Within r2SCAN meta-GGA, W2TcIr [Pmm2] is found to have a volume of 15 Å^3/atom.

Within r²SCAN+rVV10, scheelite-type AgTcO4 is found to have a density of 5.69 g cm⁻³, an E_hull (compound itself excluded from the hull) of -166 meV per atom and an energy of cohesion of 4.78 eV per atom.

CsScSe2 [R-3m] was studied in r2SCAN meta-GGA, where its shear modulus equals 26 GPa and its Young's modulus equals 65 GPa.

Within r²SCAN+rVV10, ordered KW1.5Mo1.5Te3 [P21/m] is found to have a net magnetization of 0.0 μ_B/atom.

Sc2NiPt [Fm-3m] was studied in PBEsol, quasi-harmonic to first order, where its direction-averaged linear CTE at room temperature from PBEsol equals 12.9 ppm/°C, its PBEsol mean coefficient of linear thermal expansion (CLTE) between 300 and 1000 K equals 13.4 ppm/°C and its thermodynamic Gruneisen parameter γth from PBEsol at room temperature equals 2.12.

Within the RPA on the volume (on PBEsol's orbitals), NaCoSnO4 [P4122] is found to have a RPA atomic volume of 11.72 Å^3/atom.

LiCaH3 [Pnma] was studied in r2SCAN meta-GGA, where its net magnetization equals 0.0 μ_B/atom.

Within r2SCAN meta-GGA, α-GeTe [R3m] is found to have a shear modulus of 24 GPa and a Young's modulus of 57 GPa. In the lab, it shows a shear modulus of 20 GPa (resonant ultrasound spectroscopy at room temperature) and a Young's modulus of 58.5 GPa (rhombohedral, ceramic, 300 K, derived from ultrasonic sound velocities).